Crystal & Space group & Case & Theory & Remark & E$_{vac}$ − E$_{CBM}$ [eV] & experiment \\
\hline
AgCuS & Cmcm & (010) surface, 13.7 Å film & DFT (PBE) & - & 4.32 & - \\
ordered InSe$_{0.5}$S$_{0.5}$ & R3m, No. 160 & 2D form, N = 3 layers & PBE+D3(BJ) & doubtful & 5.05 & - \\
hexagonal Y2O2S & P-3m1 & (11-20) surface, 3.8 Å film & DFT (LDA) & - & 2.67 & - \\
zinc oxide (ZnO) & - & (10$\bar{1}$0) face, 8.4 Å slab & DFT (r2SCAN) & - & 4.51 & electron affinity 4.6 eV ((10-10) face) \\
cadmium selenide (CdSe) & - & thin film exposing the (10$\bar{1}$0) face, ~11 Å thick & DFT (PBE) & - & 4.44 & - \\
cadmium germanium arsenide (CdGeAs$_{2}$) & - & thin film exposing the (110) face, thickness ≈ 8 Å, indices referred to the ordered cell, N substituted for the outermost As & DFT (PBEsol) & - & 4.44 & - \\
diamond (carbon) & - & (111) face, 4.1 Å layer with hydrogen surface passivation & DFT (PBEsol) & - & 1.02 & - \\
α-Al2O3 & R-3c & (0001) surface, 8.7 Å film & DFT (PBEsol) & - & 1.81 & Al2O3 (phase not stated): electron affinity 1.35 eV \\